Simulation summary

compound; symmetry; system; measured; theory; remark; calculated E_g [eV]
Au₄Pd₄PtBa₃; P2, No. 3; -; -; HSE06; -; 0.00
Ga₂GeO₅; Pnnm, No. 58; -; -; r²SCAN; -; 3.17
CuNiO2; C2/m; -; CuNiO2 (phase not stated): band gap = 2.4 eV (sol-gel film, grain size 115 nm); HSE12s; doubtful; 3.84
ordered GeS₀.₅Se₀.₅; Pmc2₁, No. 26; 2D sheet, 1-layer-thick film; bulk GeS0.5Se0.5 (alloy, Pnma): band gap = 1.38 eV (polarised absorption and photoreflectance); PBE0@PBE; -; 2.30